Task: estimate the MACE-MPA-0 (machine-learned potential) result for Ta4GeSi7 (space group P4mm).
Answer: cell volume per atom 14.8 Å3/atom

Task: estimate the SevenNet-0 (machine-learned potential) result for ScSbF6 (space group #12).
Answer: cell volume per atom 19.0 Å3/atom

Task: estimate the PBEsol result for LaAgOSe (space group #129) (+1% uniaxial deformation along [001]).
Answer: cell volume per atom 19.2 Å3/atom

As measured, unstrained Al2Se3 (Cc) has a volume of 24.63 Å³/atom (diffraction).
Q: What does HISS give for Al2Se3 (space group #9) (+1% (001) biaxial strain)?
A: The cell volume per atom is 25.5 Å3/atom.

Q: What does r²SCAN give for KSeO2F (space group #11) (-0.8% uniaxial deformation along [100])?
A: The cell volume per atom is 18.3 Å3/atom.

Q: What does HSE06 give for V3Ta2WC6 (space group #99)?
A: The cell volume per atom is 9.9 Å3/atom.

In experiments on LiCo2Ge (Fm-3m), the volume is 11.41 Å³/atom (diffraction).
Q: What does HISS give for LiCo2Ge (space group #139)?
A: The cell volume per atom is 10.3 Å3/atom.

Task: estimate the r²SCAN result for InB5P6 (space group #146).
Answer: cell volume per atom 13.6 Å3/atom

In experiments on La2O3 (Ia-3), the volume is 18.62 Å³/atom (diffraction).
Task: estimate the BEEF-vdW result for La2O3 (space group R-3).
Answer: cell volume per atom 19.3 Å3/atom

Q: What does HSE06 give for YNiP2 (space group #119)?
A: The cell volume per atom is 16.4 Å3/atom.

Q: What does HSE06 give for BaGa3Sn (space group I4mm)?
A: The cell volume per atom is 25.1 Å3/atom.

Q: What does PBEsol give for CsSiS3 (space group #2) (+1.5% uniaxial deformation along [100])?
A: The cell volume per atom is 27.5 Å3/atom.